{"compound": "SrP₄", "space_group": "P2₁/c, no. 14", "system": "neutral P vacancy (V_P) (4-fold site), supercell size: 30 atoms", "method": "r2SCAN+D3(BJ)-ATM", "calculated widest gap near the Fermi level [eV]": 0.253, "calculated gap between filled and empty levels [eV]": 0.052}
{"compound": "Y₃ScO₆", "space_group": "R3̄, no. 148", "system": "La dopant on an Y site (La_Y), 1/12 substitution", "method": "DFT-HSE06", "calculated widest gap near the Fermi level [eV]": 6.075, "calculated gap between filled and empty levels [eV]": 6.075}
{"compound": "TeO₃", "space_group": "R3̄c, no. 167", "system": "Lu dopant on a Te site (Lu_Te), dopant: Lu, 25%", "method": "DFT-HSE06", "calculated widest gap near the Fermi level [eV]": 0.924, "calculated gap between filled and empty levels [eV]": 0.000, "net spin moment of the cell [μB]": 3, "largest spin moment on one atom [μB]": 0.443, "measured": "undoped TeO3 (VF3-type rhombohedral (phase I, beta-TeO3), R-3c): band gap 3.25 eV (powder)"}
{"compound": "NaScBi2O6", "space_group": "R3", "system": "Te substituting for Bi (site 1 of 2), 1 in 8", "method": "DFT-PBEsol", "remark": "doubtful", "calculated widest gap near the Fermi level [eV]": 0.947}
{"compound": "clinopyroxene MgGeO₃", "space_group": "C2/c, no. 15", "system": "B dopant on a Ge site (B_Ge), dopant: B, 25%", "method": "DFT (LDA)", "calculated widest gap near the Fermi level [eV]": 2.683, "calculated gap between filled and empty levels [eV]": 0.373, "measured": "undoped MgGeO3 (Pbca): optical gap 5.68 eV (polycrystal, 295 K, diffuse reflectance)"}
{"compound": "Mg2CdHgSe4", "space_group": "I-42m", "system": "Au substituting for Hg, 1 in 4", "method": "DFT-HSE06", "calculated widest gap near the Fermi level [eV]": 1.265, "calculated gap between filled and empty levels [eV]": 0.000, "largest spin moment on one atom [μB]": 0.225}
{"compound": "Cu₂ZrSSeTe", "space_group": "P1̄, no. 2", "system": "neutral Se antisite on the Cu site (Se_Cu) (next to 1 Cu, 2 S, 2 Se and 2 Zr), supercell size: 24 atoms", "method": "DFT-HSE06", "calculated widest gap near the Fermi level [eV]": 0.911, "calculated gap between filled and empty levels [eV]": 0.000}
{"compound": "BaSrAl₄O₈", "space_group": "P3̄1m, no. 162", "system": "neutral Sr self-interstitial (Srᵢ), supercell size: 42 atoms", "method": "DFT-PBEsol", "calculated widest gap near the Fermi level [eV]": 4.020, "calculated gap between filled and empty levels [eV]": 0.315}
{"compound": "Cu2ZnSiS4", "space_group": "Pmn21", "system": "Re substituting for Si, 1 in 4", "method": "GW (G0W0@r2SCAN)", "calculated widest gap near the Fermi level [eV]": 0.896, "calculated gap between filled and empty levels [eV]": 0.896, "measured": "undoped Cu2ZnSiS4 (orthorhombic wurtz-stannite, Pmn21): optical gap 3.25 eV (optical band edge)"}
{"compound": "CaAl₂S₂Se₂", "space_group": "Cccm, no. 66", "method": "DFT-HSE06", "calculated widest gap near the Fermi level [eV]": 4.304, "calculated gap between filled and empty levels [eV]": 4.304}
{"compound": "Sr₂CrTaO₆", "space_group": "I4/m, no. 87", "system": "neutral O vacancy (V_O) (4-fold site), supercell size: 30 atoms", "method": "DFT-HSE06", "remark": "not the ground state", "calculated widest gap near the Fermi level [eV]": 1.260, "calculated gap between filled and empty levels [eV]": 1.260, "net spin moment of the cell [μB]": 9, "largest spin moment on one atom [μB]": 2.958}
{"compound": "SrCuCrS₃", "space_group": "P2₁/m, no. 11", "method": "DFT-HSE06", "calculated widest gap near the Fermi level [eV]": 1.308, "calculated gap between filled and empty levels [eV]": 1.308, "largest spin moment on one atom [μB]": 2.993}